Simulation summary

We ran DFT (LDA) on Al6MoO12 (R-3) (+2.25% shear strain between [11-20] and [1-100]) (remark: doubtful) and found that its CBM effective mass is 6.10 m_e. When BAl7N8 (P3m1) is calculated with DFT (PBE) (remark: doubtful: it includes the strain energy of another functional's geometry), the enthalpy of formation is -1.2 eV per atom. We ran DFT (r2SCAN) on HfMo$_{2}$O$_{8}$V (P$\bar{4}$m2) and found that its enthalpy of formation is -2.6 eV per atom. We ran DFT (PBEsol) on GeHfO$_{8}$Si$_{2}$ (C2/m) (remark: doubtful) and found that its average nearest-neighbor distance at the 6-coordinate Hf site is 2.035 Å. When cubic CsPbBr3 (Pm-3m) is calculated with DFT (PBEsol), the atomic volume is 40 Å³ per atom. When it is measured, the volume is 40.45 Å³/atom (diffraction). We ran DFT (PBEsol) on Ba2SbNbSe6 (P-3m1) and found that its a-axis lattice constant is 7.033 Å, its mass density is 5.585 g cm⁻³ and its mean nearest-neighbour (NN) spacing is 2.793 Å. We ran PET-OMAD-S (machine-learned potential) on HfN$_{4}$TaZr$_{2}$ (P3m1) and found that its enthalpy of formation is -1.8 eV per atom. We ran LDA (VWN) on Al$_{4}$S$_{2}$SeTe (P3m1) and found that its theoretical electronic band gap is 0.5 eV. We ran DFT (PBE) on Ir$_{11}$Ni (P$\bar{6}$m2) (+2.4% uniaxial strain along [1-100], other dimensions held) and found that its theoretical electronic band gap is 0.0 eV. We ran DFT (r2SCAN) on Sn2CSi5 (Cmm2) (at 3 GPa) and found that its d$_{max}$ from Sn to its first coordination shell is 2.522 Å and its volume strain ε$_{V}$ is -3.057 %. We ran DFT (LDA) on B$_{2}$CoFe$_{2}$Ni (Fmm2) (+1.5% biaxial strain in the (001) plane) and found that its atomic volume is 8 Å³ per atom. When wurtzite CdO (P63mc) is calculated with DFT (r2SCAN), the theoretical E$_{g}$^dir is 0.163 eV. Experiment gives CdO (Fm-3m) a smallest direct gap of 2.35 eV (295 K). When GeZr3O8 (R-3m) is calculated with SevenNet-0 (machine-learned potential) (remark: without LO-TO splitting), the highest-frequency Γ mode without LO–TO splitting is 577 1/cm. When γ'-CMo (P6$_{3}$/mmc) is calculated with DFT (LDA), the atomic volume is 10 Å³ per atom. We ran DFT (PBE) on GaAlSb2 (Cm) and found that its theoretical E$_{g}$^dir is 0.634 eV. We ran rVV10 on Ge$_{3}$O$_{8}$Sn$_{5}$ (P4mm) (P4mm order with 17% unlike pairs) and found that its mass density is 5.618 g cm⁻³, its mean nearest-neighbour (NN) spacing is 2.203 Å, its a-axis lattice constant is 3.807 Å and its unit-cell parameter c is 19.16 Å. We ran PBEsol+SOC on Co$_{6}$In$_{3}$LiSb$_{3}$ (P$\bar{6}$m2) and found that its electronic DOS in a window of about ±0.4 eV centered on the Fermi energy is 0.841 states/eV per atom. We ran DFT (PBEsol) on CO2 (P3221) (at 7.5 GPa) and found that its static dielectric constant κ is 8. As measured, CO2 (Pa-3) at ambient pressure has a static permittivity of 2.12 (polycrystal, 96% dense, time-domain reflectometry). When AsHfI (P3m1) is calculated with DFT (LDA), the CBM effective mass is 0.46 m_e. We ran MS2 on HfS$_{6}$SnTa (P3m1) (at 1 GPa) and found that its electronic DOS in a window of about ±0.2 eV centered on the Fermi energy is 0.246 states/eV per atom. When Ge$_{2}$N$_{4}$Si (P2$_{1}$/m) (-2.4% biaxial strain in the (010) plane) is calculated with DFT (PBE) (remark: doubtful), the E$_{strain}$ is 20.41 meV per atom. When Ag$_{5}$Ba$_{2}$LaS$_{6}$ (C2/m) is calculated with MACE-MPA-0 (machine-learned potential), the enthalpy of formation is -1.1 eV per atom. We ran DFT (PBEsol) on CuLi$_{2}$N (P3m1) (+1.5% uniaxial strain along [11-20]) and found that its atomic volume is 11 Å³ per atom. When a sheet of MnBiSbTe4 is calculated with DFT (PBE), the ionization potential (IP) is 4.6 eV. We ran DFT (PBEsol) on BiLi$_{2}$NbO$_{6}$ (R$\bar{3}$) (-2% biaxial strain in the (11-20) plane) and found that its atomic volume is 11 Å³ per atom. When Bi$_{3}$SbSeTe$_{5}$ (Pm) is calculated with PBE0@PBE, the theoretical electronic band gap is 1.0 eV. We ran PW91 on CSi$_{3}$ (R3m) and found that its electronic DOS in a window of about ±0.2 eV centered on the Fermi energy is 0.182 states/eV per atom and its average band velocity magnitude at E$_{F}$ is 6.299 10⁵ m/s. We ran DFT (PBEsol) on antifluorite Mg$_{2}$Sn (Fm$\bar{3}$m) and found that its polycrystalline shear modulus in the Voigt-Reuss-Hill approximation is 28.35 GPa, its Young's modulus E in the Hill approximation is 70.13 GPa, its elastic stiffness coefficient c$_{11}$ is 76.88 GPa, its elastic stiffness coefficient c$_{12}$ is 28.17 GPa, its elastic stiffness coefficient c$_{44}$ is 31.38 GPa and its Poisson's ratio (Voigt–Reuss–Hill average) is 0.237. In experiments on it, the shear modulus is 34.2 GPa (Voigt average from measured stiffnesses), the C11 is 82 GPa, the C12 is 20.8 GPa (sound velocities) and the C44 is 36.6 GPa (300 K). We ran PBE+D3(BJ) on SSeZr (P3m1) (on the lattice of SnSSe) (remark: doubtful) and found that its mean electronic dielectric constant ε$_{∞}$ is 11.55. When IrRu (Pm$\bar{3}$m) is calculated with CHGNet 0.3.0 (machine-learned potential), the atomic volume is 15 Å³ per atom. We ran PW91 on CoLi$_{2}$MnO$_{4}$ (I$\bar{4}$m2) and found that its electronic DOS in a window of about ±0.2 eV centered on the Fermi energy is 0.348 states/eV per atom, its spin polarization near E$_{F}$ is -19.71 % and its highest spin moment of any atom is 3.301 Bohr magnetons. We ran PBE+D3 on Hg$_{3}$STe$_{2}$ (P3m1) (+1.5% uniaxial strain along [0001]) (remark: without LO-TO splitting) and found that its highest-frequency Γ mode without LO–TO splitting is 234 1/cm.